Calculated properties

gamma-CuTi-type ZrAg, point defect Pd_Ag, on 1 of 16 sublattice sites by r2SCAN+D3(BJ)-ATM -> DOS within ~0.4 eV of E_F 0.520 states/eV per atom
monoclinic SnGeSb4Te8 [#8], two-dimensional (2D) nanosheet, layer count 2 by rVV10 -> energy of cleavage 0.5 J/m²
cubic CrAu3 [#221] by LDA -> total magnetic moment per atom 1.1 μB per atom
rutile germania [#136], (100) surface, 4.4 Å slab by PBE0@PBE -> theoretical VBM–CBM gap 5.2 eV; vs expt.: bulk GeO2 (rutile, P42/mnm): band gap 4.68 eV (10 K, optical absorption)
NbSSe, point defect Br_Se in a sheet, 25% Br doping by PBE -> DOS within ~0.4 eV of E_F 0.527 states/eV per atom
GaAl2B2As5 [Imm2], neutral As-on-Al antisite (site 2 of 2), 50-atom cell, from the pure elements by PBEsol -> formation enthalpy 2.2 eV
rhombohedral Na4HgP2 [#166], point defect C_P, on 1 of 8 sublattice sites by AM05 (remark: doubtful: it includes the strain energy of another functional's geometry) -> substitution energy 4.6 eV
cubic Al3GaP4 [#215] by LDA (VWN) (remark: doubtful: it includes the strain energy of another functional's geometry) -> energy relative to the composition-weighted average of GaP and AlP in their F-43m forms 3.242 meV/atom
rhombohedral PtAu [#166], neutral point defect N_i, 32-atom supercell, Au-rich conditions by PBE (remark: doubtful: it includes the strain energy of another functional's geometry) -> formation enthalpy 2.5 eV
Ti2SiGe [Pmn21], (100) surface, 3.7 Å film by r2SCAN -> surface energy σ 1.8 J/m²
monoclinic Sn2PbGeSi8 [#8] by MACE-MPA-0 (machine-learned potential) -> enthalpy of formation 0.2 eV atom⁻¹
triclinic Sn2Si3C2Ge3 [#1], neutral point defect V_Si (site 3 of 3), 30-atom supercell by PBE -> maximum displacement of a host atom from its unrelaxed position 1.911 Å
rhombohedral ZrNbC2 [#166], point defect Ti_Nb, on 1 of 7 sublattice sites by r2SCAN -> lattice parameter along the a axis 3.235 Å, unit-cell edge length c 15.92 Å, mean dopant-site bond length (CN = 6) 2.242 Å, change in average atomic volume -0.477 %
orthorhombic lead(II) fluoride [#71], point defect Bi_Pb, (110)-oriented, in-plane biaxial strain of +1.6%, 1 of 8 sites doped by PBEsol -> substitution energy 2.3 eV
orthorhombic lithium metasilicate [#36], (110) surface, 9.2 Å slab by r2SCAN+D4 -> theoretical minimum direct band gap 5.255 eV
trigonal InAlN2 [#156], point defect Si_In, +1.5% biaxial strain in the (0001) plane (indexed on the ordered cell), 1 in 9 by revPBE+D3(BJ) -> theoretical max. energy gap near E_F 1.197 eV, theoretical energy separation between the highest filled and lowest empty states 0.000 eV; vs expt.: Al0.5In0.5N (alloy, wurtzite, P63mc): optical gap 2.56 eV (film, sputtered on sapphire, degenerate n-type 10^20-10^21 cm-3, Burstein-Moss shifted)